Tl$_{2}$PtI$_{5}$Cl in P2$_{1}$, #4 by r2SCAN+rVV10 -> V/N 34.2 Å^3/atom
LiB in P6$_{3}$/mmc, #194 by DFT (PBE) -> V/N 10.8 Å^3/atom
Na$_{2}$Te$_{7}$ in R$\bar{3}$, #148 by r2SCAN+rVV10 -> V/N 34.8 Å^3/atom
Tl$_{3}$CdSbO$_{5}$ in C2/m, #12 by r2SCAN+rVV10 -> V/N 18.8 Å^3/atom
AlGeSe in P$\bar{3}$m1, #164 by r2SCAN+rVV10 -> V/N 24.2 Å^3/atom
NaYS2 in R-3m by DFT (r2SCAN) -> V/N 22.6 Å^3/atom; vs observed: volume = 22.49 Å³/atom (302 K, diffraction)
CrVO4-type FePO$_{4}$ by r2SCAN+rVV10 -> V/N 10.7 Å^3/atom; vs observed: FePO4 (P3121): volume = 13.62 Å³/atom (173 K, diffraction)
Ni$_{3}$Pd$_{3}$In$_{2}$Si in P$\bar{6}$2m, #189 by DFT (r2SCAN) -> V/N 14.7 Å^3/atom
RbInH$_{2}$ in Cmcm, #63 by DFT (r2SCAN) -> V/N 23.8 Å^3/atom
CoNbTe$_{2}$ in Pmna, #53 by r2SCAN+rVV10 -> V/N 22.7 Å^3/atom; vs observed: CoNbTe2 (Cmce): volume = 22.05 Å³/atom (diffraction)
TiMnSb in F-43m by DFT (r2SCAN) -> V/N 19.8 Å^3/atom
LaAuGa in P$\bar{6}$2m, #189, treated as non-magnetic by DFT (r2SCAN) -> V/N 23.2 Å^3/atom
KNaAl2Te4 in I-4 by hybrid DFT (HSE06) -> V/N 35.5 Å^3/atom
AgHg4O4F in C2/c by DFT (r2SCAN) -> V/N 16.3 Å^3/atom
LiMnPO4 in P21/c by r2SCAN+U -> V/N 12.6 Å^3/atom; vs observed: LiMnPO4 (Pnma): volume = 10.81 Å³/atom (diffraction)
B5PSe2S2 in P3m1 by r2SCAN+rVV10 -> V/N 14.3 Å^3/atom
CuH in Fm$\bar{3}$m, #225 by r2SCAN+rVV10 -> V/N 7.0 Å^3/atom; vs observed: CuH (P63mc): volume = 8.36 Å³/atom (diffraction)
YIr2BeB in F222 by DFT (PBE) -> V/N 15.4 Å^3/atom
LiB6 in Fm-3m by DFT (PBE) -> V/N 7.8 Å^3/atom
NbFe$_{4}$As$_{2}$ in P4$_{2}$/mnm, #136 by DFT (r2SCAN) -> V/N 13.5 Å^3/atom
TbPtBi in P6$_{3}$mc, #186 by DFT (r2SCAN) -> V/N 24.1 Å^3/atom
LiBaBi in Pnma, #62 by DFT (r2SCAN) -> V/N 32.6 Å^3/atom
MgAu2S2 in I-42d by DFT (r2SCAN) -> V/N 23.0 Å^3/atom
Ta$_{2}$Co$_{5}$B$_{2}$P in P4/mbm, #127 by DFT (r2SCAN) -> V/N 10.7 Å^3/atom
Hf$_{3}$Co$_{4}$Sn in P4/mmm, #123 by DFT (r2SCAN) -> V/N 15.6 Å^3/atom
CuCo$_{2}$O$_{3}$ in R$\bar{3}$m, #166 by r2SCAN+U -> V/N 10.6 Å^3/atom
NaCrCl$_{3}$ in Cc, #9 by r2SCAN+U -> V/N 22.9 Å^3/atom
U$_{3}$Si in I4/mcm, #140 by DFT (PBE) -> V/N 19.2 Å^3/atom; vs observed: volume = 19.77 Å³/atom (diffraction)
Na3LaS3 in Pm-3m by r2SCAN+rVV10 -> V/N 26.9 Å^3/atom
ScAlSi in Pnma, #62 by DFT (r2SCAN) -> V/N 17.0 Å^3/atom
BaPt$_{4}$Zn$_{4}$ in I4/m, #87, treated as non-magnetic by r2SCAN+rVV10 -> V/N 19.1 Å^3/atom
MgCr$_{3}$HfN$_{5}$ in P2$_{1}$/m, #11 by DFT (r2SCAN) -> V/N 9.7 Å^3/atom